At the DFT (LDA) level, Sn2SeTe [R-3m, #166] shows a D_calc of 6.658 g/cm³, a nearest-neighbor distance averaged over all atoms of 2.993 Å, a length of lattice vector a of 4.286 Å, a c of 20.89 Å and an average Sn-site bond length (6 nearest neighbors) of 3.027 Å.
At the MACE-MPA-0 (machine-learned potential) level, Al3NPSb [P3m1] (-1.5% uniaxial strain along [11-20]) shows a volume of 19 Å3/atom.
At the PET-MAD-S 1.6 (machine-learned potential) level, La2NCl3 [Ibam, #72] ((001) in-plane biaxial strain of +1%) shows a strain energy per atom of 1.366 meV per atom and a mean in-plane stress (negative in compression) of 0.874 GPa.
According to DFT-PBEsol, Mg4Zn3O7 [R3m] has a volume of 10 Å3/atom.
According to DFT-PBEsol, Mg2GeO2Se2 [Cm, #8] (uniaxial [010] strain of -4.5%, laterally clamped) has a me* of 0.28 m₀.
Experimentally, unstrained Lu2S3 (corundum, R-3c) has a density of 6.26 g/cm³. Experimentally, unstrained Lu2S3 (ε, Al2O3 structure, R-3c) has a = 6.722, c = 18.16 Å. At the DFT-PBEsol level, Lu2S3 [R-3c] (-1% uniaxial strain along [11-20]) shows a length of lattice vector a of 6.673 Å, a c of 18.07 Å, a D_calc of 6.425 g/cm³, a nearest-neighbor distance averaged over all atoms of 2.622 Å, a minimum first-shell coordination distance d_min of Lu of 2.621 Å and a largest Lu–ligand distance in the first coordination shell of 2.702 Å.
At the WC level, SrPbZrSnO6 [I-4] shows a calculated energy band gap of 3.2 eV.
At the r2SCAN+D3(BJ)-ATM level, In2GeSiO7 [Cm] (remark: doubtful: it includes the strain energy of another functional's geometry) shows a ΔEf of -2.2 eV per atom.
At the DFT-PBE level, iron cobalt indium germanide (Fe2Co4InGe) [R-3m, #166] shows a ΔEf of -0.1 eV per atom.
According to PET-OMat-S (machine-learned potential), Mn5Ga3 [P63/mcm] has a bulk modulus B0 of 76 GPa.
In the lab, unstrained YN (Fm-3m) shows a volume of 14.50 Å³/atom (diffraction). At the DFT-PBEsol level, rock-salt YN [Fm-3m] (-0.8% uniaxial strain along [110]) shows a volume of 14 Å3/atom.
At the DFT-HSE06 level, cesium copper oxide (Cs3CuO) [P63/mmc, #194] (under uniaxial strain of -1% in the [1-100] direction) shows a calculated minimum direct band gap of 2.459 eV.
At the DFT-r2SCAN level, MgCdZnO3 [P3m1] shows a me* of 0.23 m₀.
According to rigid-ion Morse (force field), SnGe2O6 [C222] has a volume of 19 Å3/atom.
At the revPBE+D3(BJ) level, gold bismuth chloride (AuBiCl4) [Cmmm, #65] (external pressure of 3 GPa) shows a volume of 26 Å3/atom.
According to rev-vdW-DF2, tungsten molybdenum oxide (WMoO6) [P21/m, #11] (+3% biaxial (001) strain at constant perpendicular cell length) has a calculated energy band gap of 1.6 eV.
At the DFT-PBE level, cesium potassium palladium bromide (CsKPdBr4) [Pmmm, #47] shows a length of lattice vector a of 4.663 Å, a length of lattice vector b of 7.509 Å, a c of 8.082 Å, a D_calc of 3.509 g/cm³, a nearest-neighbor distance averaged over all atoms of 2.802 Å and a minimum first-shell coordination distance d_min of K of 3.519 Å.
According to SevenNet-l3i5 (machine-learned potential), Ba3TaTi2O9 [P4/mmm] (remark: without LO-TO splitting) has an ω_max(Γ) of 587 1/cm.
According to PET-OMat-S (machine-learned potential), cadmium zinc sulfide (CdZn4S5) [P3m1, #156] has a ΔEf of -0.8 eV per atom.
According to DFT-PBE, chromium copper carbide (Cr2Cu2C) [P4/mmm, #123] (remark: not the ground state; doubtful) has a magnetic moment per atom of 0.4 μB per atom.
According to GLLB-SC, a freestanding sheet of HfPtSSe3 has a directionally averaged hole effective mass (harmonic mean) of 0.349 m₀.
At the r2SCAN+rVV10 level, CuSb2GaSe5 [P3m1] shows an average DOS within approximately ±0.2 eV of the Fermi level of 0.189 states/eV per atom.
At the PBE+D3(BJ) level, Mo4S3Se4Te [Cm, #8] (under uniaxial strain of +1.6% in the [010] direction) shows a calculated energy band gap of 0.5 eV.
According to PBE+U, CoVO2F2 [Ama2, #40] has a volume of 11 Å3/atom.